Calculated properties

Q: What does r2SCAN meta-GGA give for orthorhombic CsLu$_{2}$F$_{7}$ (Cmmm)?
A: The ΔE$_{f}$ is -4.14 eV per atom.

Q: What does r2SCAN+U+rVV10 give for orthorhombic MnO(OH) (Pna2$_{1}$)?
A: The ΔE$_{f}$ is -1.65 eV per atom.
In experiments on MnO(OH) (monoclinic, P21/c), the formation enthalpy is -577 kJ/mol, or -1.5 eV/atom (298 K).

Task: estimate the r2SCAN meta-GGA result for Zr4PbBi (I4mm).
Answer: ΔE$_{f}$ -0.37 eV per atom

Task: estimate the r2SCAN+D4 result for S2O3F2 (P1).
Answer: ΔE$_{f}$ -1.21 eV per atom

Q: What does r2SCAN+rVV10 give for Na2Mn3S4 (Cm)?
A: The ΔE$_{f}$ is -1.15 eV per atom.

Task: estimate the r2SCAN+D4 result for monoclinic NSOF$_{5}$ (Pm).
Answer: ΔE$_{f}$ -1.29 eV per atom

Q: What does DFT (PBE) give for tetragonal YCoBH (P4/nmm)?
A: The ΔE$_{f}$ is -0.63 eV per atom.

Task: estimate the r2SCAN+D4 result for monoclinic NH$_{4}$HPCl$_{3}$ (C2/m).
Answer: ΔE$_{f}$ -0.61 eV per atom

Q: What does r2SCAN meta-GGA give for orthorhombic VFe$_{2}$B$_{2}$ (Cmmm)?
A: The ΔE$_{f}$ is -0.42 eV per atom.

Task: estimate the r2SCAN meta-GGA result for Fe4CuLiO8 (C2/m).
Answer: ΔE$_{f}$ -1.57 eV per atom

Task: estimate the r2SCAN meta-GGA result for Np2Rh2In (P4/mbm).
Answer: ΔE$_{f}$ -0.69 eV per atom

Task: estimate the DFT (PBE) result for hexagonal Li$_{2}$Sb (P-62m).
Answer: ΔE$_{f}$ -0.58 eV per atom

Task: estimate the optB86b-vdW result for monoclinic PdCl$_{2}$ (C2/c).
Answer: ΔE$_{f}$ -0.61 eV per atom
Measurements on PdCl2 (phase not stated) find a formation enthalpy of -0.6219 eV/atom (298 K).

Q: What does r2SCAN meta-GGA give for monoclinic LiMnO$_{2}$ (P2$_{1}$/c)?
A: The ΔE$_{f}$ is -2.20 eV per atom.
In the lab, LiMnO2 (Pmmn) shows a formation enthalpy of -839.4 kJ/mol (powder, 300 K).

Task: estimate the r2SCAN+U result for trigonal VO (P3m1).
Answer: ΔE$_{f}$ -2.08 eV per atom
Experimentally, VO (Fm-3m) has a formation enthalpy of -432 kJ/mol (298 K).

Task: estimate the PBE+U result for Fe3O4 (Pmma).
Answer: ΔE$_{f}$ -1.61 eV per atom
In the lab, Fe3O4 (magnetite, α, Fd-3m) shows a formation enthalpy of -1118.4 kJ/mol (298 K).

Q: What does DFT (PBE) give for Cr4Be3 (P6/mmm)?
A: The ΔE$_{f}$ is -0.04 eV per atom.

Q: What does r2SCAN+rVV10 give for cubic Cs$_{2}$PoCl$_{6}$ (Fm-3m)?
A: The ΔE$_{f}$ is -1.70 eV per atom.

Q: What does DFT (PBE) give for Zr5Pt3 (P63/mcm)?
A: The ΔE$_{f}$ is -0.83 eV per atom.

Task: estimate the HSE06+D3 result for trigonal YOF.
Answer: ΔE$_{f}$ -4.14 eV per atom
When YOF (R-3m) is measured, the formation enthalpy is -1235 kJ/mol (powder, 298 K, oxide melt drop solution calorimetry).

Q: What does r2SCAN meta-GGA give for cubic FeNiSn (F-43m)?
A: The ΔE$_{f}$ is 0.01 eV per atom.

Q: What does r2SCAN meta-GGA give for tetragonal TiVH$_{4}$ (I4$_{1}$/amd)?
A: The ΔE$_{f}$ is -0.40 eV per atom.

Task: estimate the r2SCAN meta-GGA result for Li2WReO6 (R3).
Answer: ΔE$_{f}$ -2.12 eV per atom

Task: estimate the r2SCAN meta-GGA result for rhombohedral Zr$_{2}$TiNi$_{9}$ (R-3m).
Answer: ΔE$_{f}$ -0.43 eV per atom